- SrFeO4 in I41/amd: r²SCANh calculated Eg^dir 2.81 eV, theoretical density 3.78 g cm⁻³
- ScSeI in P3m1: a learned potential, which relaxed it where DFT didn't volume after relaxation with a machine-learning potential only 28.94 Å3/atom, formation energy (MLIP relaxation, no DFT) -1.687 eV atom⁻¹, energy above hull after MLIP-only relaxation 40 meV/atom
- CaEu3Se4 in Cmmm: the Hubbard-I limit (on PBEsol, with multiplets scaled to measurement) Hubbard-I f-ion valence 2
- IrAlSi in P4/nmm: r2SCAN formation enthalpy -0.6 eV atom⁻¹
- Cs2O in Pbcn: PBE theoretical density 4.52 g cm⁻³, E_compound − E_competing phases 74 meV/atom, E_coh 2.42 eV atom⁻¹; vs measured: Cs2O (R-3m): cohesive energy 2.58 eV per atom (heats of formation); Cs2O (hexagonal, R-3m): density 4.65 g/cm³ (298 K)
- NaGe3P3 in Pmc21: r2SCAN formation enthalpy -0.2 eV atom⁻¹
- SrAl2Se4 in I-4: PBE theoretical density 3.82 g cm⁻³, E_compound − E_competing phases 51 meV/atom, E_coh 3.93 eV atom⁻¹
- LiTm(TeO3)2 in R3: r²SCAN+rVV10 modulus of rigidity (G) 21.1 GPa, Young's modulus 52 GPa
- ScCl3 in P63/m: r²SCAN+D4 formation enthalpy -2.4 eV atom⁻¹; vs measured: ScCl3 (R-3): formation enthalpy -922 kJ/mol, or -2.39 eV/atom (298 K)
- W2Br3Cl3 in Pmma: r²SCAN+U+rVV10 volume 28 Å3/atom
- SmSI in Pca21: PBE formation enthalpy -1.8 eV atom⁻¹
- EuCO3 in R-3c: r²SCAN+rVV10 largest local moment 6.75 μB, magnetisation μ0M 1.16 T, energy gain of the FM state over the most stable alternative spin configuration 2 meV per magnetic atom
- K2FeAlO4 in Pc: PBE largest local moment 3.54 μB, magnetisation μ0M 0.00 T, energy gain of the FM state over the most stable alternative spin configuration -17 meV per magnetic atom
- K3CoS3 in C2/m: PBE theoretical density 2.27 g cm⁻³, E_compound − E_competing phases 25 meV/atom, E_coh 3.26 eV atom⁻¹
- LiNi4O4F in C2/m: r²SCAN+U largest local moment 1.66 μB, magnetisation μ0M 0.00 T, energy gain of the FM state over the most stable alternative spin configuration -84 meV per magnetic atom
- Mn2ScWO6 in P1: r²SCAN+U formation enthalpy -2.5 eV atom⁻¹